Computed values

Experiment gives ZnS (F-43m) a highest zone-centre phonon of 276.9 cm⁻¹ (inelastic neutron scattering at room temperature). With r2SCAN, we obtain for 10H-zinc sulfide (remark: without LO-TO splitting) a top optical phonon of 342 cm-1.
Calculations on zinc-blende cadmium telluride (under uniaxial strain of +1.5% in the [110] direction) with r2SCAN yield an energy relative to the unstrained cell of 0.968 meV/atom and a uniaxial stress, positive in tension of 0.583 GPa.
With LDA, we obtain for YSbO3 (space group R3m) a volume of 16.8 Å³/atom.
Calculations on Na$_{2}$NiO$_{2}$ (space group R-3m) with r2SCAN yield a lattice constant a of 3.103 Å, a lattice constant c of 25.80 Å, a density of 3.166 g/cm³ and a mean distance to the nearest neighbour of 2.124 Å.
With PBEsol, we obtain for Cr$_{2}$Ge$_{2}$STe$_{3}$ (space group R3m) an energy of formation of -0.03 eV/atom.
Calculations on ordered Mg$_{0.75}$Zn$_{0.25}$O (space group R-3m) (under uniaxial strain of +1.6% in the [1-100] direction) with sX-LDA yield a theoretical band gap of 5.01 eV.
With LDA, we obtain for TiSn$_{2}$O$_{6}$ (space group P-31m) a static permittivity of 28.2.
Calculations on NbPtMo$_{2}$S$_{8}$ (space group P-6m2) with LDA yield a density of states within about 0.4 eV of the Fermi level of 0.436 states/eV per atom.
Calculations on Al3ScO6 (space group R-3) with PBEsol yield a bulk modulus of 207 GPa.
Calculations on YHfPt$_{4}$Zn$_{2}$ (space group P-6m2) with HSE06 yield a density of states within about 0.2 eV of the Fermi level of 0.323 states/eV per atom.
Calculations on Ta2MoSi2 (space group P4/mbm) with PET-OMAD-S (machine-learned potential) yield a lowest optical phonon at the zone centre (negative if imaginary) of 88.14 cm⁻¹.
Calculations on ordered Cd<sub>0.25</sub>Zn<sub>0.75</sub>Se<sub>0.25</sub>Te<sub>0.25</sub>S<sub>0.5</sub> (space group No. 25) with PBEsol (remark: doubtful) yield a static permittivity of 10.6.
Calculations on Sr$_{2}$Cu$_{2}$Ga (space group Immm) with PET-OMAD-S (machine-learned potential) yield an energy of formation of -0.18 eV/atom.
Calculations on SrMoSe$_{4}$ (space group I4$_{1}$/a) with MN12-SX yield a theoretical band gap of 1.12 eV.
Calculations on lithium cadmium borate (LiCdBO$_{3}$) (space group P-1) with r2SCAN yield a theoretical band gap of 3.10 eV.
With r2SCAN, we obtain for AgAu$_{2}$Cu$_{5}$ (space group Cmmm) a density of 12.36 g/cm³, a mean distance to the nearest neighbour of 2.640 Å, a lattice constant a of 7.463 Å, a lattice constant b of 7.733 Å, a lattice constant c of 3.814 Å and a mean distance from Au to its 12 nearest neighbours of 2.691 Å.
Calculations on Hf$_{4}$Sn$_{2}$Bi$_{3}$Sb$_{3}$ (space group Fmm2) with PBEsol yield a density of states within about 0.4 eV of the Fermi level of 0.389 states/eV per atom, a shear modulus (Hill average) of 41.94 GPa, a Young's modulus (Hill average) of 109.0 GPa, a highest zone-centre vibration of the computed cell of 195.3 cm⁻¹, an energy of mixing from Hf2SnSb3 and Hf2SnBi3 in the P-4m2 structure of 31.62 meV/atom and a Poisson's ratio (Hill average) of 0.299.
Calculations on Ga2Se2Te (space group I41md) (+3% biaxial strain in the (100) plane) with r²SCAN+D3(BJ) yield a theoretical band gap of 1.90 eV.
Calculations on Ta$_{2}$V$_{2}$WMn (space group P4mm) with r2SCAN (remark: without LO-TO splitting) yield a top optical phonon of 317 cm-1.
With TASK, we obtain for Cs$_{3}$Ag$_{2}$Cl (space group P4/mmm) a mean electron mass of 0.49 m_e.
With r2SCAN, we obtain for In4GaP3As2 (space group R3m) a mean electron mass of 0.05 m_e.
Calculations on Ga$_{4}$Ge$_{2}$TeSe (space group I-4) with PBEsol+D3 yield an energy of mixing from Ga2GeTe and Ga2GeSe in the I-42d structure of 6.882 meV/atom.
Calculations on Hf$_{4}$Al (space group I4/m) with HSE06 (remark: without LO-TO splitting) yield a top optical phonon of 233 cm-1.
With mBEEF, we obtain for MgAgAl$_{4}$ (space group C2/m) (+2.4% (001) biaxial strain) a volume of 17.0 Å³/atom.